* hexagonal Pd-Cd compound Pd₃Cd in P6₃/mmc, No. 194: MACE-MPA-0 (machine-learned potential) volume 16.6 Å³/atom
* monoclinic GeAl₂S₄ in C2/m, No. 12: DFT (r2SCAN) density 3.166 g/cm³, mean distance to the nearest neighbour 2.419 Å, lattice constant a 13.59 Å, lattice constant b 3.565 Å, lattice constant c 6.019 Å, β of the conventional cell 113.6 °
* monoclinic Ta-Mn-Au compound TaMnAu₆ in C2/m, No. 12: PET-OMat-S (machine-learned potential) energy of formation -0.05 eV/atom
* orthorhombic Ba-Ca-Sn compound BaCa₂Sn in Cmcm, No. 63: hybrid DFT (HSE06) computed band gap 0.00 eV
* monoclinic sodium bismuth zirconium oxide NaBiZr₂O₆ in C2/m, No. 12: hybrid DFT (HSE06) energy of formation -2.54 eV/atom
* monoclinic magnesium lead mercury selenide MgPbHg₆Se₈ in Pm, No. 6, in the CdPbHg₆Se₈ lattice: DFT (r2SCAN) onset of strong absorption (10 per μm) 1.753 eV, reflectance at 589 nm 29.60 %, refractive index at 589 nm 3.166, extinction coefficient at 589 nm 0.795, refractive index at 193 nm 2.068, extinction coefficient at 193 nm 1.619
* tetragonal Mn-Au-Mg compound MnAu₄Mg₃ in I4/mmm, No. 139, under biaxial strain of +2.25% in the (001) plane, other dimensions fixed: DFT (r2SCAN) density of states within about 0.2 eV of the Fermi level 0.305 states/eV per atom, spin polarisation near the Fermi level -6.41 %, largest spin moment on one atom 4.240 μB, energy relative to the unstrained cell 10.42 meV/atom, mean in-plane stress, positive in tension 4.024 GPa
* 1T-hafnium(IV) selenide, shear strain of +3.38% between the [112̄0] and [11̄00] directions: rev-vdW-DF2 energy relative to the unstrained cell 4.208 meV/atom, shear stress 1.607 GPa
* tetragonal yttrium scandium oxide Y₂Sc₂O in P4/mmm, No. 123, under 2 GPa: DFT (PBEsol) density of states within about 0.2 eV of the Fermi level 1.043 states/eV per atom
* tetragonal Li-Cu compound Li₈Cu in I4/mmm, No. 139: DFT (PBEsol) volume 17.4 Å³/atom
* TiSe2 in R-3m, at 8 GPa: PBEsol+DMFT largest lasting moment of a d shell in the paramagnet 0.043 μB, largest instantaneous moment of a d shell 1.501 μB, mass enhancement of the quasiparticles 1.084
* cubic AuSbAs in P2₁3, No. 198, under 2 GPa: N12 reflectance at 589 nm 64.54 %, refractive index at 589 nm 3.555, extinction coefficient at 589 nm 4.399, refractive index at 193 nm 1.110, extinction coefficient at 193 nm 2.052
* tetragonal calcium hafnium oxide Ca₄Hf₃O₁₀ in I4/mmm, No. 139: AM05 mean electron mass 0.50 m_e
* MoN in Pnma, -0.8% uniaxial strain along [001]: DFT (PBEsol) volume 9.8 Å³/atom; vs measured: unstrained MoN (P63mc): volume = 10.01 Å³/atom (diffraction)
* rhombohedral Li-Pt-Pd compound Li₃PtPd₈ in R3̄m, No. 166: DFT (r2SCAN) density of states within about 0.4 eV of the Fermi level 0.634 states/eV per atom, shear modulus (Hill average) 39.16 GPa, Young's modulus (Hill average) 105.8 GPa, elastic constant C11 179.7 GPa, elastic constant C12 79.99 GPa, elastic constant C13 77.71 GPa
* β-Pt₃Nb, biaxial ε_∥ = -2.4%, (010) plane: DFT (PBEsol) density of states within about 0.4 eV of the Fermi level 0.508 states/eV per atom, energy relative to the unstrained cell 29.22 meV/atom, mean in-plane stress, positive in tension -12.59 GPa
* Co5Al2 in R-3m: DFT (PBEsol) density 7.456 g/cm³, mean distance to the nearest neighbour 2.411 Å, lattice constant a 3.943 Å, lattice constant c 17.30 Å, mean distance from the Co site to its first shell of neighbours 2.549 Å
* trigonal Au-Ni-In-Sn compound AuNi₂InSn₄ in P3̄m1, No. 164, biaxial ε_∥ = +0.5%, (112̄0) plane: optB88-vdW computed band gap 0.00 eV
* MgHg3STe3 in R3m: DFT (PBEsol) bulk modulus 42 GPa
* C18H12N4 in P-1, at 2 GPa: rVV10 computed band gap 1.23 eV
* monoclinic ordered In₀.₁₂₅Ga₀.₃₇₅Al₀.₅As in C2, No. 5, under 4.5 GPa: hybrid DFT (HSE06) mean electron mass 0.21 m_e
* orthorhombic Ba-Li-Au-In compound Ba₂LiAuIn₄ in Amm2, No. 38: PET-OMat-S (machine-learned potential) (remark: without LO-TO splitting) top optical phonon 342 cm-1
* V2NbCu3 in P4/mmm, on the lattice of V2NbIr3: hybrid DFT (HSE06) computed band gap 0.00 eV
* tetragonal Ti-Pd compound Ti₃Pd₅ in P4/mmm, No. 123, under uniaxial strain of -1.2% in the [100] direction: SOGGA computed band gap 0.00 eV